Task: estimate the DFT (PBEsol) result for tetragonal HfAgF6 in I4/mmm.
Answer: lattice parameter along the a axis 5.893 Å, lattice parameter c 8.377 Å, density 4.571 g/cc and average nearest-neighbor distance ⟨d_NN⟩ 2.009 Å

Task: estimate the DFT (PBEsol) result for cubic Pt7Ni in Fm-3m (-1% [111] uniaxial strain).
Answer: lattice parameter along the a axis 7.746 Å, density 20.36 g/cc, average nearest-neighbor distance ⟨d_NN⟩ 2.726 Å, shortest center-to-vertex distance in the Pt coordination polyhedron 2.726 Å, longest Pt bond length in the first coordination shell 2.751 Å and avg. transverse strain ε_T 0.356 %

Q: What does r2SCAN+D3(BJ) give for trigonal Pt5SSe8Te in P3m1 (under biaxial strain of +2% in the (0001) plane)?
A: The lattice parameter along the a axis is 3.819 Å, the lattice parameter c is 24.85 Å, the density is 9.348 g/cc, the average nearest-neighbor distance ⟨d_NN⟩ is 2.535 Å, the shortest center-to-vertex distance in the Te coordination polyhedron is 2.624 Å and the longest Te bond length in the first coordination shell is 2.624 Å.

Task: estimate the DFT (PBEsol) result for FeCu12In3 in P4/mmm.
Answer: lattice parameter along the a axis 3.790 Å, lattice parameter c 14.56 Å, density 9.233 g/cc, average nearest-neighbor distance ⟨d_NN⟩ 2.592 Å, shortest center-to-vertex distance in the Fe coordination polyhedron 2.486 Å and longest Fe bond length in the first coordination shell 2.680 Å

Task: estimate the r2SCAN meta-GGA result for In3GaAs4 in I4/mmm (at 1.5 GPa).
Answer: lattice parameter along the a axis 5.580 Å, lattice parameter c 11.12 Å, density 6.844 g/cc, average nearest-neighbor distance ⟨d_NN⟩ 2.728 Å, shortest center-to-vertex distance in the Ga coordination polyhedron 2.637 Å and longest Ga bond length in the first coordination shell 2.790 Å

Measurements on U3As4 (I-43d) find a = 8.507 Å (Th3P4 type).
Q: What does DFT (PBEsol) give for cubic U3As4 in I-43d?
A: The lattice parameter along the a axis is 8.365 Å, the density is 11.50 g/cc and the average nearest-neighbor distance ⟨d_NN⟩ is 2.861 Å.

Task: estimate the DFT (PBEsol) result for tetragonal Ag2Li2TiS4 in I-42m.
Answer: lattice parameter along the a axis 5.883 Å, lattice parameter c 10.55 Å, density 3.691 g/cc and average nearest-neighbor distance ⟨d_NN⟩ 2.360 Å

Q: What does r2SCAN+rVV10 give for monoclinic Pd2SeS3 in P21 (under biaxial strain of -2.4% in the (001) plane)?
A: The lattice parameter along the a axis is 5.511 Å, the b lattice parameter is 5.413 Å, the lattice parameter c is 7.920 Å, the density is 5.455 g/cc, the average nearest-neighbor distance ⟨d_NN⟩ is 2.209 Å and the shortest center-to-vertex distance in the Se coordination polyhedron is 2.233 Å.

Task: estimate the r2SCAN meta-GGA result for rhombohedral CaFe2BiO6 in R3 (ferromagnetic (0001) planes stacked antiferromagnetically).
Answer: lattice parameter along the a axis 5.471 Å, lattice parameter c 13.28 Å, density 6.609 g/cc and average nearest-neighbor distance ⟨d_NN⟩ 2.009 Å

Measurements on Nb2C (hexagonal, P-31m) at ambient pressure find a = 5.417, c = 4.972 Å. Measurements on Nb2C (phase not stated) at ambient pressure find a density of 7.8 g/cm³.
Q: What does r2SCAN meta-GGA give for beta-Nb2C (external pressure of 9 GPa)?
A: The lattice parameter along the a axis is 5.369 Å, the lattice parameter c is 4.891 Å, the density is 8.069 g/cc, the average nearest-neighbor distance ⟨d_NN⟩ is 2.165 Å, the shortest center-to-vertex distance in the Nb coordination polyhedron is 2.163 Å and the longest Nb bond length in the first coordination shell is 2.182 Å.

Task: estimate the r2SCAN meta-GGA result for orthorhombic In4N2PAs in Pmm2 (external pressure of 3 GPa).
Answer: lattice parameter along the a axis 3.857 Å, b lattice parameter 7.730 Å, lattice parameter c 5.405 Å, density 6.112 g/cc, average nearest-neighbor distance ⟨d_NN⟩ 2.294 Å and shortest center-to-vertex distance in the N coordination polyhedron 2.223 Å

Measurements on CO (α, P213) at ambient pressure find a density of 1.028 g/cm³ (21 K).
Q: What does HSE06+D3 give for CO in Pnma (at 0.5 GPa)?
A: The lattice parameter along the a axis is 7.387 Å, the b lattice parameter is 5.591 Å, the lattice parameter c is 3.825 Å, the density is 1.177 g/cc, the average nearest-neighbor distance ⟨d_NN⟩ is 1.131 Å and the shortest center-to-vertex distance in the O coordination polyhedron is 1.131 Å.

Measurements on CH6BF4N3 (R3m) at ambient pressure find a = 7.452, c = 9.105 Å (diffraction).
Task: estimate the HSE06+D3 result for rhombohedral CH6BF4N3 in R3m (external pressure of 6 GPa).
Answer: lattice parameter along the a axis 7.156 Å, lattice parameter c 7.482 Å, density 2.205 g/cc, average nearest-neighbor distance ⟨d_NN⟩ 1.155 Å, shortest center-to-vertex distance in the F coordination polyhedron 1.379 Å and longest F bond length in the first coordination shell 1.401 Å

Q: What does r2SCAN meta-GGA give for Nb7Ni6 μ phase (external pressure of 10 GPa)?
A: The lattice parameter along the a axis is 4.831 Å, the lattice parameter c is 26.40 Å, the density is 9.359 g/cc, the average nearest-neighbor distance ⟨d_NN⟩ is 2.517 Å, the shortest center-to-vertex distance in the Ni coordination polyhedron is 2.371 Å and the longest Ni bond length in the first coordination shell is 2.955 Å.

Task: estimate the DFT (PBEsol) result for monoclinic La2TaNbO8 in C2 (under biaxial strain of -2.25% in the (100) plane).
Answer: lattice parameter along the a axis 7.160 Å, b lattice parameter 11.12 Å, lattice parameter c 5.013 Å, density 7.155 g/cc, average nearest-neighbor distance ⟨d_NN⟩ 1.976 Å and shortest center-to-vertex distance in the O coordination polyhedron 1.852 Å

As measured, PtSn2 (Fm-3m) has a = 6.425 Å (fluorite type).
Q: What does r2SCAN meta-GGA give for fluorite-type PtSn2?
A: The lattice parameter along the a axis is 6.484 Å, the density is 10.54 g/cc, the average nearest-neighbor distance ⟨d_NN⟩ is 2.808 Å, the shortest center-to-vertex distance in the Pt coordination polyhedron is 2.808 Å and the longest Pt bond length in the first coordination shell is 2.808 Å.

Task: estimate the r2SCAN meta-GGA result for monoclinic RuMo3 in P21/m (external pressure of 12 GPa).
Answer: lattice parameter along the a axis 5.366 Å, b lattice parameter 2.709 Å, lattice parameter c 8.107 Å, density 10.96 g/cc, average nearest-neighbor distance ⟨d_NN⟩ 2.623 Å and shortest center-to-vertex distance in the Mo coordination polyhedron 2.595 Å

Q: What does DFT (PBEsol) give for hexagonal NpAlGa in P6/mmm?
A: The lattice parameter along the a axis is 4.739 Å, the lattice parameter c is 11.10 Å, the density is 10.27 g/cc, the average nearest-neighbor distance ⟨d_NN⟩ is 2.729 Å, the shortest center-to-vertex distance in the Np coordination polyhedron is 2.659 Å and the longest Np bond length in the first coordination shell is 3.111 Å.

Q: What does r2SCAN meta-GGA give for tetragonal NbVO5 in P4/nmm (-1% [001] uniaxial strain)?
A: The lattice parameter along the a axis is 6.785 Å, the lattice parameter c is 4.047 Å, the density is 3.989 g/cc, the average nearest-neighbor distance ⟨d_NN⟩ is 1.728 Å, the shortest center-to-vertex distance in the V coordination polyhedron is 1.709 Å and the longest V bond length in the first coordination shell is 1.709 Å.

Task: estimate the HSE06 hybrid DFT result for triclinic AlGaP2Te4Se4 in P1 (+0.5% [100] uniaxial strain).
Answer: lattice parameter along the a axis 6.585 Å, b lattice parameter 6.581 Å, lattice parameter c 8.629 Å, density 4.406 g/cc, average nearest-neighbor distance ⟨d_NN⟩ 2.337 Å and shortest center-to-vertex distance in the Se coordination polyhedron 2.215 Å

Experiment gives unstrained InSe (P63/mmc) a = 4, c = 16.62 Å (powder, X-ray diffraction). Experiment gives unstrained InSe (hexagonal, P63/mmc) a density of 5.55 g/cm³.
Task: estimate the r2SCAN+D3(BJ) result for β-InSe (+1% [0001] uniaxial strain).
Answer: lattice parameter along the a axis 4.016 Å, lattice parameter c 17.13 Å, density 5.379 g/cc, average nearest-neighbor distance ⟨d_NN⟩ 2.643 Å, shortest center-to-vertex distance in the Se coordination polyhedron 2.643 Å and longest Se bond length in the first coordination shell 2.643 Å

Measurements on ScCuO2 (R-3m) find a = 3.223, c = 17.071 Å (3-layer polytype, powder X-ray diffraction).
Q: What does HSE06 hybrid DFT give for delafossite ScCuO2 in R-3m?
A: The lattice parameter along the a axis is 3.229 Å, the lattice parameter c is 17.11 Å, the density is 4.531 g/cc, the average nearest-neighbor distance ⟨d_NN⟩ is 1.908 Å, the shortest center-to-vertex distance in the Sc coordination polyhedron is 2.122 Å and the longest Sc bond length in the first coordination shell is 2.122 Å.

Task: estimate the HSE06 hybrid DFT result for rhombohedral Sc4Al3N7 in R3m.
Answer: lattice parameter along the a axis 3.049 Å, lattice parameter c 52.05 Å, density 4.266 g/cc and average nearest-neighbor distance ⟨d_NN⟩ 2.137 Å

Q: What does DFT (PBEsol) give for rhombohedral Mg2Sc3MnS8 in R-3m (external pressure of 2 GPa)?
A: The lattice parameter along the a axis is 7.370 Å, the lattice parameter c is 17.86 Å, the density is 2.934 g/cc, the average nearest-neighbor distance ⟨d_NN⟩ is 2.430 Å, the shortest center-to-vertex distance in the Sc coordination polyhedron is 2.525 Å and the longest Sc bond length in the first coordination shell is 2.545 Å.